Computed values

We ran r²SCAN on Pd2MgDy2 (space group No. 127) and found that its volume per atom is 21.9 Å^3/atom. When CsCuWO4 (space group F-43m) (temperature: 600) is calculated with self-consistent phonons (a learned potential corrected by r²SCAN+U, on DFT's structure as the potential relaxed it when warm), the lowest static phonon frequency in the supercell at 600 K (SCPH, potential corrected to r2SCAN+U) is -44 cm^-1, the SCPH static frequency of the lowest cell-doubling mode at 600 K with a machine-learned potential corrected to r2SCAN+U is -44 cm^-1, the static frequency of the lowest Γ-point optical phonon at 600 K (SCPH, r2SCAN+U-corrected potential) is -41 cm^-1, the anharmonicity metric σ calculated by SCPH at 600 K with a potential corrected against r2SCAN+U is 0.45, the SCPH crystal volume at T = 600 K (r2SCAN+U-corrected ML potential) is 23.07 Å^3/atom and the SCPH dynamic stabilisation temperature (r2SCAN+U-corrected ML potential) is 1230 K. When K2TaNbO4 (space group P-6m2) (carriers: electrons, per-atom: 0.05) is calculated with r²SCAN, the r2SCAN superconducting transition temperature at a doping of 0.05 electrons per atom is 25.9 K, the r2SCAN-based critical temperature for superconductivity in anisotropic theory under n-type doping of 0.05 electrons per atom is 27.8 K, the λ (r2SCAN, electron doping of 0.05 e/atom) is 1.79 and the Allen-Dynes logarithmic average frequency ω_ln for n-type doping of 0.05 carriers per atom, calculated with r2SCAN is 14.3 meV. When CuScO3 (space group R3c) is calculated with r²SCAN+U, the elastic shear modulus is 78 GPa and the E-modulus is 204 GPa. We ran HSE on VSnMgO3F3 (space group No. 14) and found that its calculated bandgap is 2.85 eV. We ran r²SCAN on orthorhombic platinum silicide (space group No. 62) and found that its volume per atom is 15.1 Å^3/atom. In experiments on it, the volume is 14.95 Å³/atom (diffraction). When Ti3ZnN2 (space group No. 194) is calculated with r²SCAN, the phonon contribution to the resistivity at T = 300 K along the best-conducting axis is 47.64 μΩ-cm. We ran r²SCAN on tau-boride Co21Ta2B6 and found that its site magnetic moment (max.) is 2.11 Bohr magnetons, its magnetisation μ_0M is 1.01 T, its magnitude of the spin polarisation of the Fermi-level density of states is 40 % and its energetic preference for ferromagnetism over the lowest-lying alternative ordering is 18 meV per magnetic atom. We ran r²SCAN on WIr2O6 (space group No. 136) and found that its net magnetization is 0.00 Bohr magnetons per atom. When Zr2B2C (space group No. 166) is calculated with r²SCAN, the electron-phonon resistivity at 300 K is 7.8 μΩ-cm. We ran r²SCAN, of the electrons alone, at long wavelengths on InNaS2 (space group No. 166) and found that its birefringence magnitude is 0.323 and its optical refractive index is 2.311. When Li3MgPd4Be16 (space group P-43m) (spin-orbit: if heavy) is calculated with phonons alone in r²SCAN, at 300 K, the electron-phonon resistivity ρ_e-ph at T = 300 K is 11.81 μΩ-cm and the electron mean free path λ at 300 K (r2SCAN, with any SOC correction) is 11.9 nm. We ran r²SCAN+rVV10 on Cd2GeAs4 (space group Pnma) and found that its crystal density is 5.83 g/cm³, its E_compound − E_competing phases is -2 meV/atom and its crystal binding energy relative to isolated atoms is 2.84 eV per atom. When the (10-17) surface of SnGeTe2 (space group R3m) is calculated with r²SCAN, the E_surf is 0.20 J/m². We ran r²SCAN on GaCu3Te4 (space group No. 31) and found that its crystal density is 6.15 g/cm³, its E_compound − E_competing phases is 17 meV/atom, its crystal binding energy relative to isolated atoms is 3.15 eV per atom and its N(E_F) is 0.58 per eV per atom. When NH8In8PI10 (space group No. 1) is calculated with r²SCAN, the ε_∞ (r2SCAN) is 6.65.